First-principles data

| Formula | Symmetry | System | Theory | Remark | Calculated bandgap [eV] | experiment |
|---|---|---|---|---|---|---|
| boron nitride | P-6m2, hexagonal | - | LDA (VWN) | - | 4.16 | optical gap = 6.04 eV (deep-UV cryogenic micro-photoluminescence of the exciton) |
| LiKTe | P4/nmm, tetragonal | uniaxial strain ∥ [001]: -1% | HSE06 | - | 3.30 | - |
| GaBAs2 | P-4m2 | -2% biaxial strain in the (001) plane | PBEsol0 | doubtful: the step to a band edge, which was taken from another method's bands, may not hold here | 1.23 | - |
| Ca3AsCl3 | Pm-3m, cubic | in the Ca3PCl3 lattice | HSE06@PBE | - | 2.74 | - |